SnTiS<sub>3</sub>Te [P3m1], neutral native Te interstitial (Te<sub>i</sub>), 24-atom supercell, referenced to the pure elements; DFT-LDA (remark: doubtful: it includes the strain energy of another functional's geometry); formation energy 2.11 eV
PbNa<sub>6</sub>O<sub>5</sub>(100) slab [I4mm], 11.7 Å slab; DFT (PBE); electron affinity 3.45 eV
ordered CdS<sub>0.6</sub>Se<sub>0.4</sub>(11-20) slab [R3m], 8.5 Å slab; PBE+D3(BJ) (remark: doubtful: it includes the strain energy of another functional's geometry); surface energy 0.54 J/m²
CaAu2Cd, (110) film, about 7 Å thick, with Ag for the outermost Ca; r2SCAN meta-GGA (remark: doubtful); work function 4.39 eV
tantalum disulphide [R-3m]; DFT (PBE); density of states within about 0.2 eV of the Fermi level 0.475 states/eV per atom
TiGeSi<sub>2</sub>N<sub>4</sub>O<sub>2</sub> [P1], substitutional Cl on the O site (Cl<sub>O</sub>) (next to 2 Si), 25% Cl substitution; DFT (PBE); lattice constant a 5.146 Å; lattice constant b 5.692 Å; lattice constant c 5.707 Å; mean distance from the doped site to its 2 nearest neighbours 2.321 Å; change in volume per atom 7.409 %
yttrium monoaluminate [R-3c]; r2SCAN meta-GGA; formation energy -3.68 eV per atom [experiment: YAlO3 (perovskite, Pnma): formation enthalpy -1813.4 kJ/mol (298 K)]
chalcopyrite CGSe; DFT (PBEsol); volume 21.7 Å³ per atom [experiment: volume 21.76 Å³/atom (293 K, diffraction)]